Compound; Space group; System; Theory; Result; experimental value
AgYSe2; P-42_1m; -; PET-MAD-S 1.6 (machine-learned potential); "GH 28.65 GPa; Hill Young's modulus EH 73.31 GPa; stiffness matrix element C11 89.94 GPa; stiffness matrix element C12 39.21 GPa; stiffness matrix element C13 39.84 GPa; stiffness matrix element C33 80.96 GPa"; -
Cd3Mg2Te5; R3m; -3% biaxial strain in the (10-10) plane; DD-r²SCANH; calculated Eg (direct) 2.286 eV; Cd0.6Mg0.4Te (alloy, F-43m): band gap = 2.35 eV (film, 5 K)
SnAlTi2; I-4m2; -; PBEsol; B0 118 GPa; -
Ir2HfMg; Fm-3m; -; AM05+SOC; DOS near EF (about ±0.2 eV) 0.086 states/eV per atom; -